Computed values

| Crystal | Symmetry | System | Theory | Remark | Result | expt. |
|---|---|---|---|---|---|---|
| dicalcium stannate (Ca2SnO4) | Pbam, No. 55 | - | a fit to the RPA's screening (on r²SCAN's bands) | - | screening wavenumber 1.43 Å⁻¹ | - |
| Mg2O3Zn | Cmc21, No. 36 | - | HSE06 | - | calculated VBM–CBM gap 4.29 eV | - |
| inverse spinel cobalt gallate | Imma, No. 74 | (121)-oriented surface | r2SCAN | - | specific surface energy 1.46 J/m² | - |
| RhSiAsP | P21 | (001) surface | r2SCAN | - | specific surface energy 1.14 J/m² | - |
| GeHf2O8Si | I-4, No. 82 | Na interstitial (Na_i) | r²SCAN, against HSE06's band edges | - | E_C − E_D 1.62 eV; acceptor charge transition level referenced to the VBM 4.84 eV; deepest defect level measured from the nearest band edge 1.62 eV | - |
| CsSi4Ta16Te16 | P422, No. 89 | - | r²SCAN+rVV10 | - | ΔE_f -0.61 eV/atom | - |
| Ni9SiTe2 | P-4m2 | - | r2SCAN | - | volume 14.2 Å³ per atom | - |
| BBiHf7O32Si7 | Pmm2, No. 25 | (010)-oriented surface | r²SCAN+rVV10 | - | specific surface energy 1.29 J/m² | - |
| As2GeO7 | R-3c, No. 167 | - | r²SCAN+rVV10 | - | total magnetic moment per atom 0.00 Bohr magnetons per atom | - |
| Cd2F4Pb3S3 | C2, No. 5 | (11-1)-oriented surface | r2SCAN | - | specific surface energy 0.39 J/m² | - |
| IrMg3O6 | Ia-3, No. 206 | - | r2SCAN | - | total magnetic moment per atom 0.00 Bohr magnetons per atom | - |
| IMgSbTe2 | R-3m, No. 166 | - | r²SCAN+rVV10 | - | volume 32.4 Å³ per atom | - |
| RbCaAu2As2 | P-3m1 | neutral Ca vacancy, Ca-rich | r2SCAN | - | E_f 4.63 eV | - |
| Dy12O41Si11Ti | Cm, No. 8 | (111)-oriented surface | r2SCAN | perhaps lowered by a distortion | specific surface energy 1.45 J/m² | - |
| PtSr4 | Cmce, No. 64 | - | r²SCAN+rVV10 | - | ΔE_f -0.43 eV/atom | - |
| BaCa2O3 | P-3m1, No. 164 | - | r2SCAN | - | bulk modulus K 98 GPa | - |
| AgHfRbSTe2 | P21/m, No. 11 | - | r2SCAN | - | ΔE_f -1.13 eV/atom | - |
| WSi | P4/nmm | (001) surface, slab: large | RPBE | - | adsorption energy of atomic hydrogen at the GGA-RPBE level -0.42 eV | - |
| BLaPt2 | P4/nmm, No. 129 | - | r2SCAN | - | total magnetic moment per atom 0.00 Bohr magnetons per atom | - |
| N4ThY3 | Pm-3m, No. 221 | - | r2SCAN | - | calculated VBM–CBM gap 0.00 eV | - |
| diindium trioxide (In2O3) | Pnma, No. 62 | - | r2SCAN | - | volume 12.4 Å³ per atom | In2O3 (R-3c): volume = 12.61 Å³/atom (diffraction) |
| As2Mn7Mo | P4mm, No. 99 | - | r2SCAN | - | total magnetic moment per atom 0.00 Bohr magnetons per atom | - |
| lanthanum orthotellurate (La2TeO6) | P1, No. 1 | - | HSE06 | - | calculated E_g^dir 4.86 eV | La2TeO6 (P212121): optical gap = 4.3 eV (roughly, at an unstated temperature, from a diffuse-reflectance Tauc plot, on a powder) |
| Zn3P2S8 | P-4n2 | - | r2SCAN | - | volume 21.5 Å³ per atom | volume = 21.31 Å³/atom (diffraction) |
| ZnBe3Te4 | P-43m | - | r2SCAN | - | volume 24.1 Å³ per atom | - |
| Al2GaZr | I4/mmm, No. 139 | (101)-oriented surface | r2SCAN | - | specific surface energy 1.57 J/m² | - |
| Mg3Si4O10(O2) | Cc | - | HSE06 | - | calculated VBM–CBM gap 5.52 eV | - |
| Ba2O3Sr | Immm, No. 71 | - | r2SCAN | - | elastic shear modulus 42 GPa; elastic modulus (E) 107 GPa | - |
| LiRhAl2 | Fm-3m | - | r2SCAN | - | ρ_calc 5.05 g cm⁻³; decomposition energy (negative if stable) -30 meV per atom; energy of cohesion 4.29 eV/atom; electronic density of states at the Fermi level N(E_F) 0.35 per eV per atom | - |
| PdSeSi | Pca21, No. 29 | - | DD-RSH-CAM with spin-orbit coupling | - | calculated VBM–CBM gap 0.17 eV | - |
| BaS3Te | P21/m, No. 11 | - | HSE06 | - | calculated E_g^dir 2.43 eV; calculated energy gap including spin-orbit interaction 2.42 eV | - |
| C5Hf2Ta4 | C2/m, No. 12 | - | r2SCAN | - | elastic shear modulus 174 GPa; elastic modulus (E) 427 GPa | - |